* GdLiMg5O12Sr5 [#11]: r2SCAN (remark: the magnetic order is undecided) maximum local magnetic moment 6.87 Bohr magnetons, μ_0M_s 0.26 T, energy change from FM to the most stable non-FM ordering 0.0 meV per magnetic atom
* Ge11LiMn11O36S [#1]: HSE06 (remark: the magnetic order is undecided) maximum local magnetic moment 4.25 Bohr magnetons, μ_0M_s 0.38 T, energy change from FM to the most stable non-FM ordering -8 meV per magnetic atom
* Co2Pt9 [#139]: r2SCAN maximum local magnetic moment 2.27 Bohr magnetons, μ_0M_s 0.52 T, magnitude of the spin polarization at the Fermi level 28 %, energy change from FM to the most stable non-FM ordering 8 meV per magnetic atom
* Al2V4O9 [P-3c1]: r2SCAN (remark: the magnetic order is undecided) maximum local magnetic moment 1.49 Bohr magnetons, μ_0M_s 0.00 T
* FeO48PSi22 [#1]: r2SCAN (remark: the magnetic order is undecided) maximum local magnetic moment 3.71 Bohr magnetons, μ_0M_s 0.06 T, energy change from FM to the most stable non-FM ordering 0.0 meV per magnetic atom
* NbO4V [#14]: r2SCAN+U maximum local magnetic moment 1.46 Bohr magnetons, μ_0M_s 0.00 T
* GdHfO6Ta [#14]: r2SCAN maximum local magnetic moment 6.85 Bohr magnetons, μ_0M_s 0.00 T, energy change from FM to the most stable non-FM ordering -1 meV per magnetic atom
* Ba2Mn3O12Rb2Te [#164]: r2SCAN+U maximum local magnetic moment 2.54 Bohr magnetons, μ_0M_s 0.00 T, energy change from FM to the most stable non-FM ordering -99 meV per magnetic atom
* BaInO3 [#221]: r2SCAN maximum local magnetic moment 0.33 Bohr magnetons, μ_0M_s 0.15 T, magnitude of the spin polarization at the Fermi level 100 %, energy change from FM to the most stable non-FM ordering 21 meV per magnetic atom
* In4Zr5 [#123]: r2SCAN (remark: the magnetic order is undecided) maximum local magnetic moment 0.60 Bohr magnetons, μ_0M_s 0.07 T, magnitude of the spin polarization at the Fermi level 1 %
* S4TaV [#26]: r2SCAN+rVV10 (remark: the magnetic order is undecided) maximum local magnetic moment 1.46 Bohr magnetons, μ_0M_s 0.00 T, magnitude of the spin polarization at the Fermi level 0.00 %, energy change from FM to the most stable non-FM ordering -3 meV per magnetic atom
* BiGdO16Zr6 [#119]: r2SCAN (remark: the magnetic order is undecided) maximum local magnetic moment 6.86 Bohr magnetons, μ_0M_s 0.29 T, energy change from FM to the most stable non-FM ordering -1 meV per magnetic atom
* Ba2Cu3O6 [#94]: r2SCAN (remark: the magnetic order is undecided) maximum local magnetic moment 0.57 Bohr magnetons, μ_0M_s 0.07 T, energy change from FM to the most stable non-FM ordering 0.0 meV per magnetic atom
* Ca7CuW8O32 [P-4]: r2SCAN+U+rVV10 (remark: the magnetic order is undecided) maximum local magnetic moment 0.73 Bohr magnetons, μ_0M_s 0.02 T, energy change from FM to the most stable non-FM ordering 0.0 meV per magnetic atom
* Cu5U [#216]: r2SCAN maximum local magnetic moment 2.19 Bohr magnetons, μ_0M_s 0.00 T, magnitude of the spin polarization at the Fermi level 0.00 %, energy change from FM to the most stable non-FM ordering -58 meV per magnetic atom [expt.: ordered moment = 0.9 μB (for U, 4.2 K, neutron powder diffraction)]
* HgTi2OTe2 [P4/mmm]: r2SCAN maximum local magnetic moment 0.48 Bohr magnetons, μ_0M_s 0.00 T, magnitude of the spin polarization at the Fermi level 0.00 %, energy change from FM to the most stable non-FM ordering -24 meV per magnetic atom
* Al7Fe9Nb8 [#166]: r2SCAN maximum local magnetic moment 2.45 Bohr magnetons, μ_0M_s 0.00 T, magnitude of the spin polarization at the Fermi level 0.00 %, energy change from FM to the most stable non-FM ordering -58.2 meV per magnetic atom
* NaAcCrTcO6 [Cm]: HSE06 maximum local magnetic moment 2.33 Bohr magnetons, μ_0M_s 0.10 T, energy change from FM to the most stable non-FM ordering -141 meV per magnetic atom
* CuMn5Sb3 [#129]: r2SCAN (remark: the magnetic order is undecided) maximum local magnetic moment 4.18 Bohr magnetons, μ_0M_s 0.00 T, magnitude of the spin polarization at the Fermi level 0.00 %, energy change from FM to the most stable non-FM ordering -58 meV per magnetic atom
* Al35GdN36 [#156]: r2SCAN (remark: the magnetic order is undecided) maximum local magnetic moment 6.78 Bohr magnetons, μ_0M_s 0.11 T, energy change from FM to the most stable non-FM ordering 0.0 meV per magnetic atom
* Co3CuNi2Te2 [#156]: r2SCAN maximum local magnetic moment 2.15 Bohr magnetons, μ_0M_s 0.00 T, magnitude of the spin polarization at the Fermi level 0.00 %, energy change from FM to the most stable non-FM ordering -4 meV per magnetic atom
* CoCrMgO4 [#91]: r2SCAN maximum local magnetic moment 2.39 Bohr magnetons, μ_0M_s 0.00 T, energy change from FM to the most stable non-FM ordering -22 meV per magnetic atom
* CdF16Mg3V4 [#65]: r2SCAN+U maximum local magnetic moment 2.29 Bohr magnetons, μ_0M_s 0.00 T, energy change from FM to the most stable non-FM ordering -20 meV per magnetic atom
* NiSnF4 [P-1]: r2SCAN+U maximum local magnetic moment 1.75 Bohr magnetons, μ_0M_s 0.00 T, energy change from FM to the most stable non-FM ordering -12 meV per magnetic atom
* Mo2O3 [#167]: r2SCAN+U maximum local magnetic moment 1.70 Bohr magnetons, μ_0M_s 0.00 T, energy change from FM to the most stable non-FM ordering -203 meV per magnetic atom
* Cu2NiO4 [#12]: r2SCAN (remark: the magnetic order is undecided) maximum local magnetic moment 0.15 Bohr magnetons, μ_0M_s 0.04 T, magnitude of the spin polarization at the Fermi level 28 %, energy change from FM to the most stable non-FM ordering 1 meV per magnetic atom
* Ti6CoSi2 [P-62m]: r2SCAN+rVV10 maximum local magnetic moment 0.43 Bohr magnetons, μ_0M_s 0.00 T, magnitude of the spin polarization at the Fermi level 0.00 %, energy change from FM to the most stable non-FM ordering -6 meV per magnetic atom
* As2CsIr4Mn6 [#139]: r2SCAN maximum local magnetic moment 3.56 Bohr magnetons, μ_0M_s 0.00 T, magnitude of the spin polarization at the Fermi level 0.00 %, energy change from FM to the most stable non-FM ordering -157 meV per magnetic atom
* Fe2Pd5Pt2 [#8]: r2SCAN maximum local magnetic moment 3.53 Bohr magnetons, μ_0M_s 0.82 T, magnitude of the spin polarization at the Fermi level 38 %, energy change from FM to the most stable non-FM ordering 46 meV per magnetic atom
* GeNb2 [#189]: r2SCAN (remark: the magnetic order is undecided) maximum local magnetic moment 0.06 Bohr magnetons, μ_0M_s 0.02 T, magnitude of the spin polarization at the Fermi level 3 %, energy change from FM to the most stable non-FM ordering 0.0 meV per magnetic atom
* F6HfTi [#225]: r2SCAN maximum local magnetic moment 1.37 Bohr magnetons, μ_0M_s 0.00 T, energy change from FM to the most stable non-FM ordering -3 meV per magnetic atom
* O6RuSr2Tl [#14]: r2SCAN maximum local magnetic moment 1.59 Bohr magnetons, μ_0M_s 0.00 T, energy change from FM to the most stable non-FM ordering -6 meV per magnetic atom